Q: What does r2SCAN give for Ca2CuO3 (space group Immm, #71) ([001]–[100] shear strain: +2.4%)?
A: The computed VBM–CBM gap is 0.00 eV.
When unstrained Ca2CuO3 (Immm) is measured, the band gap is 1.7 eV (electron spectroscopy).

Q: What does HSE06@PBE give for ordered Sn0.5Si0.5O2 (space group C2221, #20) ((001)-plane biaxial strain: +1%)?
A: The computed VBM–CBM gap is 4.87 eV.

Task: estimate the PBE0@PBE result for CsKCl2 (space group R-3m) (at 2 GPa).
Answer: computed VBM–CBM gap 7.41 eV

Q: What does rSCAN give for NaCl-type ScBi?
A: The computed VBM–CBM gap is 0.00 eV.

Q: What does HSE06@PBE give for InBPSb (space group R3m, #160)?
A: The computed VBM–CBM gap is 1.01 eV.

Task: estimate the r2SCAN result for Na2TaNbO6 (space group Fm-3m, #225) (pressurized to 12 GPa).
Answer: computed VBM–CBM gap 2.51 eV

Q: What does HSE06 give for a nanosheet of Co2AsI?
A: The computed VBM–CBM gap is 0.00 eV.

Q: What does GW (G0W0 from PBE) give for cubic perovskite YAlO3 (pressurized to 15 GPa)?
A: The computed VBM–CBM gap is 4.70 eV.

Task: estimate the PBEsol result for ordered Cd0.25Zn0.75O (space group P3m1, #156) (+3% uniaxial deformation along [0001]) (remark: doubtful: the gap is so narrow that the bands may be crossed or inverted).
Answer: computed VBM–CBM gap 0.07 eV
As measured, Cd0.25Zn0.75O (alloy, P63mc) has a band gap of 2.46 eV (film, near-band-edge luminescence).

Q: What does PBE give for TiHfCN (space group P3m1, #156)?
A: The computed VBM–CBM gap is 0.00 eV.

Q: What does LDA give for ordered Ga0.5Al0.5N (space group P3m1, #156) ((0001)-plane biaxial strain: +1%)?
A: The computed VBM–CBM gap is 2.60 eV.

Task: estimate the GW (G0W0 from PBEsol) result for In2Ga2SSe3 (space group P3m1, #156).
Answer: computed VBM–CBM gap 0.98 eV

Q: What does HSE06@PBE give for InGaN2 (space group P3m1) (+2% biaxial strain in the (10-10) plane, other dimensions held)?
A: The computed VBM–CBM gap is 1.05 eV.
Experiment gives In0.5Ga0.5N (alloy, wurtzite, P63mc) a band gap of 1.75 eV (film, 295 K, optical absorption).

Task: estimate the PBEsol result for InAl2As3 (space group C222, #21) (+1.6% [010] uniaxial strain, lateral dimensions fixed).
Answer: computed VBM–CBM gap 0.92 eV

Task: estimate the PBE result for AgAl3 (space group C2/m).
Answer: computed VBM–CBM gap 0.00 eV

Q: What does HSE06 give for ScInN2 (space group P4/mmm) (+3.6% uniaxial strain along [110], other dimensions held)?
A: The computed VBM–CBM gap is 1.06 eV.

Task: estimate the LDA result for ordered Sn0.4Si0.6 (space group Imm2, #44) ((100)-plane biaxial strain: +1%).
Answer: computed VBM–CBM gap 0.00 eV

Task: estimate the GW (G0W0 from LDA) result for ordered KBr0.5I0.5 (space group P4/mmm, #123).
Answer: computed VBM–CBM gap 6.23 eV

Task: estimate the HSE06@PBE result for zinc blende ZnTe ((001)-plane biaxial strain: +1%).
Answer: computed VBM–CBM gap 2.13 eV
Measurements on unstrained ZnTe (F-43m) find a band gap of 2.28 eV (298 K).

Q: What does HSE06 give for a nanosheet of ScSbSe2Te?
A: The computed VBM–CBM gap is 1.76 eV.

Task: estimate the PBE0 result for wurtzite InN (space group P63mc, #186).
Answer: computed VBM–CBM gap 1.39 eV
Measurements on it find a band gap of 0.7 eV (photoluminescence).

Q: What does HSE06@PBE give for cubic perovskite LaAlO3 ([001]–[110] shear strain: +2.25%)?
A: The computed VBM–CBM gap is 5.07 eV.
In experiments on unstrained LaAlO3 (perovskite), the band gap is 5.6 eV (d-state bandgap).

Task: estimate the r2SCANh result for InSc2BN4 (space group Cm, #8) ((010)-plane biaxial strain: +0.75%).
Answer: computed VBM–CBM gap 1.77 eV

Task: estimate the HSE03 result for HfZrTi2O8 (space group C222, #21).
Answer: computed VBM–CBM gap 3.45 eV

Q: What does PBE give for HfWSe5 (space group I4mm)?
A: The computed VBM–CBM gap is 0.00 eV.

Q: What does r2SCAN give for zinc blende AlP ((001)-plane biaxial strain: -0.8%)?
A: The computed VBM–CBM gap is 1.85 eV.
Experiment gives unstrained AlP (F-43m) a band gap of 2.45 eV (300 K, indirect).

Q: What does HSE06 give for ZnNiFe4O8 (space group R3m, #160)?
A: The computed VBM–CBM gap is 2.37 eV.
Experimentally, Ni0.5Zn0.5Fe2O4 (alloy, Fd-3m) has an optical gap of 1.98 eV (ceramic, direct, sintered at 900 C).

Task: estimate the HSE06 result for CdMgSSe (space group P3m1) (+1.5% uniaxial strain along [1-100]).
Answer: computed VBM–CBM gap 2.13 eV

Task: estimate the HSE06 result for GeSiCSn (space group P3m1, #156) ((0001)-plane biaxial strain: +1.6%) (remark: doubtful: the step to a band edge, which was taken from another method's bands, may not hold here).
Answer: computed VBM–CBM gap 0.00 eV

Task: estimate the r2SCAN+D3(BJ) result for In4Se3S (space group P3m1).
Answer: computed VBM–CBM gap 0.94 eV

Task: estimate the LDA result for Mg2CdZnO4 (space group P3m1) (P3m1 order with 30% unlike pairs).
Answer: computed VBM–CBM gap 0.76 eV

Q: What does LDA give for Y3ScGa2N6 (space group Pmmm)?
A: The computed VBM–CBM gap is 0.00 eV.